Compound	Space group	System	measured	Functional	Electron-phonon coupling λ
Ag5 Ba1 La4	P4/mmm	-	-	linear response in r2SCAN	0.65
K1 Sc3 Se4	R-3m	spin-orbit: if heavy	-	linear response in r2SCAN	0.72
Ta3Si2	P4/mbm	-	-	linear response in r2SCAN	0.68
Zr3SiC2	P63/mmc	-	-	linear response in r2SCAN	0.58
Au1 Ge2 La1 Rh1	P4/nmm	-	-	linear response in r2SCAN	0.63
N5 Sc1 Ti4	I4/m	spin-orbit: if heavy	-	linear response in r2SCAN	0.70
In3 Mg1 Zr5	P63/mcm	-	-	linear response in r2SCAN	0.51
Cu1 S2	Pnnm	-	Cu1 S2 (Pa-3): electron–phonon coupling constant 0.47 (by McMillan's formula, from Tc and the Debye temperature)	linear response in r2SCAN	0.42
C1 N3 Zr4	R-3m	-	-	linear response in r2SCAN	0.67
Co2 In9 Sr1	P6/mmm	-	-	linear response in r2SCAN	0.17
O4 Sc2 Y1	Cmcm	-	-	linear response in r2SCAN	0.36
A15 Mo3Ge	Pm-3n	-	electron–phonon coupling constant 0.46 (A15, by McMillan's formula, disordered sample, residual resistivity about 45 uohm cm, mu*=0.1)	linear response in r2SCAN	0.48
AlB2-type YB2	P6/mmm	-	-	linear response in r2SCAN	0.41
Ba2 Cu1 Rh1	P63/mmc	-	-	linear response in r2SCAN	0.09
C5 Hf1 Ti5	C2/m	-	-	linear response in r2SCAN	0.30
Mg1 Ni1 Ti1	P4/nmm	-	-	linear response in r2SCAN	0.55
Ag1 La1 Mg1	P-62m	spin-orbit: if heavy	-	linear response in r2SCAN	0.67
N5 Sc8	R-3m	-	-	linear response in r2SCAN	0.32
Ge1 Pt1 Sm1	Pnma	-	-	linear response in r2SCAN	0.598
N4 Sc4 Ti1	I4/m	-	-	linear response in r2SCAN	0.26
AuAs2	Pa-3	-	-	linear response in r2SCAN	0.39
MAX-phase V2GeC	-	-	-	linear response in r2SCAN	0.48
Ga1 O1 Ti3	Cmcm	spin-orbit: if heavy	-	linear response in r2SCAN	0.55
Ga3S4	Fd-3m	-	-	linear response in r2SCAN	0.53
Cs1 Pb12	I4/mmm	-	-	linear response in r2SCAN	1.53
Si3 Ti5	P63/mcm	-	-	linear response in r2SCAN	0.26
In4 Li1 Pd3	Im-3m	-	-	linear response in r2SCAN	0.53
Rh3 Si2 Y1	Imma	-	-	linear response in r2SCAN	0.16
Ca3 In4 La1	R-3m	-	-	linear response in r2SCAN	0.53
Ga1 Si3 Sr4	Amm2	spin-orbit: if heavy	-	linear response in r2SCAN	0.17
low-temperature covellite (CuS)	-	-	-	linear response in r2SCAN	0.35
Sc6Se2S	P21/c	-	-	linear response in r2SCAN	0.35